First-principles data

Cd<sub>2</sub>BeMgTe<sub>4</sub> (Cm, monoclinic) / r2SCAN+rVV10 / formation energy per atom -0.58 eV atom⁻¹
GaPd<sub>2</sub>Y (Pnma, orthorhombic), (001) facet, film thickness 8.3 Å / HISS / computed band gap E<sub>g</sub> 0.00 eV
RhIrSr<sub>6</sub> (Amm2, orthorhombic), neutral Sr vacancy (V<sub>Sr</sub>) (site 2 of 4), 24-atom supercell / HSE06 hybrid DFT / mean density of states in a window of roughly ±0.4 eV centred on E<sub>F</sub> 0.495 states/eV per atom
Ta5Te2 (I4/mmm), sheet, 1 layer / rMS-RPBEl (remark: doubtful: it includes the strain energy of another functional's geometry) / formation energy per atom -0.19 eV atom⁻¹
RhTaP (P31m, trigonal), neutral P vacancy (V<sub>P</sub>) (3-fold site), 27-atom supercell / DFT (PBEsol) / mean density of states in a window of roughly ±0.4 eV centred on E<sub>F</sub> 0.678 states/eV per atom
AlRh<sub>2</sub>Mg<sub>2</sub> (P4/mbm, tetragonal), (100) facet, film thickness 6.3 Å / SevenNet-l3i5 (machine-learned potential) / γ<sub>surf</sub> 1.68 J m-2
ZrSSe (Pmn2<sub>1</sub>, orthorhombic), 2D form, 1 ML / DFT-LDA / electron effective mass 0.66 m0
Sn<sub>3</sub>PbTe<sub>4</sub> (Cmmm, orthorhombic) / SG4 / bulk modulus K 48 GPa
Hf2SnS4Se2 (P3m1), As substituting for S (site 4 of 4), 1 in 16 / MN15 (remark: doubtful: a missing or small moment may come from starting with too little spin, or none) / computed width of the largest electronic gap close to E<sub>F</sub> 0.663 eV / computed E<sub>gap</sub> (HOMO-LUMO) 0.000 eV / total spin magnetic moment of the cell 0.000 μB / maximum site-projected spin moment 0.000 μB
Pd<sub>2</sub>RhV<sub>2</sub> (I4/mmm, tetragonal), (110) facet, film thickness 7.6 Å / r2SCAN meta-GGA / WF 4.57 eV
Ba2MgCu3As4 (P-4m2), neutral C interstitial, 30-atom cell, from the pure elements / DFT (PBEsol) / energy of formation 3.61 eV
ordered Mg<sub>0.25</sub>Zn<sub>0.75</sub>O (I4/mmm, tetragonal), neutral O vacancy (V<sub>O</sub>) (next to 2 Mg and 4 Zn), 40-atom supercell / HSE06 hybrid DFT / computed width of the largest electronic gap close to E<sub>F</sub> 2.381 eV / computed E<sub>gap</sub> (HOMO-LUMO) 2.381 eV; vs experimental value: Mg0.25Zn0.75O (alloy, P63mc): band gap 3.83 eV (film, optical absorption)
BaMg2Au (R3m), (11-20) surface, 7.2 Å film / HSE06 hybrid DFT (remark: doubtful: it includes the strain energy of another functional's geometry) / γ<sub>surf</sub> 0.57 J m-2
Ni<sub>3</sub>PtGe<sub>4</sub> (Pm, monoclinic) / DFT (PBEsol) / mean density of states in a window of roughly ±0.4 eV centred on E<sub>F</sub> 0.325 states/eV per atom
Co<sub>8</sub>MoW<sub>2</sub>Nb (P3m1, trigonal), neutral Mo on the W site (Mo<sub>W</sub>) (next to 12 Co, 1 Nb and 3 W), 36-atom supercell / r2SCAN meta-GGA (remark: doubtful: a missing or small moment may come from starting with too little spin, or none) / mean density of states in a window of roughly ±0.4 eV centred on E<sub>F</sub> 1.415 states/eV per atom
Al<sub>2</sub>MnSi (P6<sub>3</sub>/mmc, hexagonal), substitutional Sn impurity at the Al site (Sn<sub>Al</sub>), 1-in-16 replacement / MACE-MPA-0 (machine-learned potential) / energy of substitution 1.39 eV